compound	space group	system	measured	theory	remark	E_vac − EF [eV]
CoGeNiSi	P2_1	(100)-oriented surface, 13.7 Å thick film	-	r²SCAN	-	4.82
CSi	R-3m	(11-20)-oriented surface, 4.6 Å thick film	CSi (phase not stated): work function = 3.5 eV (apparent (Richardson) work function, thermionic emission)	LDA	-	4.62
4Ha-NbSe2	-	2D form, 2-layer	NbSe2 (P63/mmc): work function = 5.9 eV	PBE+D3(BJ)	-	5.57
CaGa2	-	film with its surfaces parallel to the (10-10) planes, approx. thickness 8 Å, In instead of the outermost Ga	-	GGA-PBEsol	-	4.35
BN	-	film with its surfaces parallel to the (110) planes, approx. thickness 8 Å, In instead of the outermost B	-	revPBE	-	3.38
FeRu3	-	film with its surfaces parallel to the (0001) planes, approximately 8 Å thick	-	GGA-PBE	doubtful	5.05
Ti2CN	R-3m	(10-10) surface, 4.3 Å film	-	GGA-PBE	-	3.86
CdZn	P-6m2	(11-20) surface, 7.3 Å film	-	GGA-PBE	-	4.01